First-principles data

When Ba3ZrSn2O9 (P-3m1) is calculated with DFT (PBEsol), the calculated direct band gap is 3.073 eV.
As measured, MgSnN2 (alloy, Fm-3m) has a band gap of 2.3 eV. We ran HSE03 on MgSnN2 (P3m1) and found that its calculated direct band gap is 0.431 eV.
Experimentally, LaYS3 (P21/m) has a band gap of 2.0 eV (at an unstated temperature). We ran HSE06 hybrid DFT on LaYS<sub>3</sub> (P3m1, no. 156) and found that its calculated direct band gap is 3.126 eV.
When C<sub>3</sub>Si (P3m1, no. 156) is calculated with HSE06@PBE, the calculated direct band gap is 4.684 eV.
In experiments on HgI2 (P42/nmc), the band gap is 2.13 eV (tetragonal, 298 K). We ran HSE06 hybrid DFT on α-HgI2 (P42/nmc) and found that its calculated direct band gap is 2.098 eV.
Experiment gives unstrained Ba2ScTaO6 (Fm-3m) a band gap of 4.66 eV (powder, diffuse reflectance). When Ba<sub>2</sub>ScTaO<sub>6</sub> (Pmm2, no. 25) (+3% uniaxial strain along [100], other dimensions held) is calculated with B3LYP, the calculated direct band gap is 3.168 eV.
When LiBiHf2O6 (P4/mmm) is calculated with HSE03, the calculated direct band gap is 3.596 eV.
When Zr<sub>2</sub>SiN<sub>4</sub> (Pm, no. 6) is calculated with B3LYP, the calculated direct band gap is 3.648 eV.
We ran HSE06@PBE on SnHfO<sub>4</sub> (P-42<sub>1</sub>m, no. 113) (+3% uniaxial strain along [110], other dimensions held) and found that its calculated direct band gap is 4.140 eV.
We ran TPSS on ordered AlSe<sub>0.75</sub>S<sub>0.25</sub> (P3m1, no. 156) and found that its calculated direct band gap is 2.562 eV.
We ran DFT (PBEsol) on a sheet of Bi2SSeTe (-1.5% biaxial strain in its plane) and found that its calculated direct band gap is 1.294 eV.
When MgCdZn<sub>2</sub>O<sub>4</sub> (Pm, no. 6) is calculated with WC, the calculated direct band gap is 0.668 eV.
When AgAl5S8 (F-43m) is calculated with PBE0, the calculated direct band gap is 3.068 eV.
We ran DFT (PBEsol) on K<sub>4</sub>ZnSb<sub>2</sub> (C222<sub>1</sub>, no. 20) and found that its calculated direct band gap is 1.022 eV.
When SnSi4C5 (P3m1) is calculated with DFT-LDA, the calculated direct band gap is 2.186 eV.
We ran DFT-LDA on GaB<sub>2</sub>As<sub>3</sub> (P3m1, no. 156) and found that its calculated direct band gap is 0.558 eV.
In the lab, Sr2WO5 (Pna21) shows a band gap of 4.0 eV (powder, UV-vis diffuse reflectance). We ran PBE0@PBE on Sr<sub>2</sub>WO<sub>5</sub> (Pnma, no. 62) and found that its calculated direct band gap is 5.258 eV.
When HfTi<sub>2</sub>SiO<sub>8</sub> (Pmmm, no. 47) (at 2.5 GPa) is calculated with DFT (PBEsol), the calculated direct band gap is 1.309 eV.
We ran DFT (PBE) on InGa2Al2As5 (R3m) and found that its calculated direct band gap is 0.153 eV.
Measurements on Mg0.5Zn0.5O (alloy, P63mc) find a band gap of 4.5 eV (film). When ordered Mg<sub>0.5</sub>Zn<sub>0.5</sub>O (Pmc2<sub>1</sub>, no. 26) (-2% uniaxial strain along [100]) is calculated with PBE0@PBE, the calculated direct band gap is 4.606 eV.
In the lab, unstrained WO3 (P21/c) shows a smallest direct gap of 3.5 eV (direct optical gap, photoelectrochemical). When WO3 (P4/nmm) (-1% biaxial strain in the (001) plane) is calculated with GW (G0W0@PBE), the calculated direct band gap is 1.192 eV.
When zinc-blende Si<sub>0.5</sub>Ge<sub>0.5</sub> is calculated with PBE0@PBE, the calculated direct band gap is 3.146 eV.
As measured, CaS (Fm-3m) has a smallest direct gap of 5.34 eV (NaCl type, single crystal, 2 K, direct gap at X point). We ran DFT (PBE) on rock-salt CaS and found that its calculated direct band gap is 3.409 eV.
We ran HSE06 hybrid DFT on ordered GaSe<sub>0.875</sub>S<sub>0.125</sub> (Cm, no. 8) and found that its calculated direct band gap is 1.730 eV.